Simulation summary

GeSe, ultrathin sheet, strained +1.5% along both in-plane axes; r²SCAN+rVV10; hole effective mass (harmonic mean over directions) 0.228 m_0
CSi7 [R3], +1.6% biaxial strain in the (0001) plane, other dimensions held; GGA-PBE; theoretical electronic band gap 0.00 eV
B2 ZnAu; LDA; atomic volume 14.9 Å3/atom [lab value: volume = 16.23 Å³/atom (diffraction)]
Sr2ScNbO6 [P4/mmm, tetragonal]; WC; CBM effective mass 0.42 m_0
TlCl [Fm-3m, cubic]; GGA-PBE; atomic volume 34.7 Å3/atom [lab value: TlCl (Pm-3m): volume = 29.68 Å³/atom (diffraction)]
MoSTe [R3m, rhombohedral]; LDA; lowest zone-center optical phonon frequency (negative if imaginary) 162.5 1/cm
CuP2 [P21/c, monoclinic]; LDA (remark: doubtful); CBM effective mass 0.36 m_0
TiTaNbN3 [Imm2, orthorhombic], (010)-plane biaxial strain: +3.6%; rSCAN; mean density of states in a window of roughly ±0.2 eV centred on EF 0.313 states/eV per atom
Al7P3As2Sb2 [R3m, rhombohedral]; SevenNet-0 (machine-learned potential); bulk modulus B 66 GPa
ZrReS4 [P-6m2]; PBE+D3(BJ); ΔHf -0.89 eV/atom
TiSiC2 [R3m], +1% biaxial strain in the (0001) plane; r²SCAN; low-frequency dielectric constant 18.0
VReS4 [P-6m2, hexagonal]; PBE+D3(BJ); mean density of states in a window of roughly ±0.2 eV centred on EF 0.896 states/eV per atom
cubic VC; r²SCAN; atomic volume 8.9 Å3/atom [lab value: volume = 9.14 Å³/atom (diffraction)]
SiC [R-3m, rhombohedral]; GGA-PBE; cell parameter a 3.097 Å; lattice constant c 16.02 Å; density 3.002 g/cm^3; average distance from each atom to its closest neighbor 1.762 Å [lab value: SiC (α (6H), P63mc): density = 3.2 g/cm³]
Ge4Si [C2/m, monoclinic]; PET-OMat-S (machine-learned potential); ΔHf 0.01 eV/atom
TaWS4, ultrathin sheet; PET-OMat-S (machine-learned potential) (remark: without LO-TO splitting); highest phonon wavenumber at q = 0 (without LO–TO splitting) 396 1/cm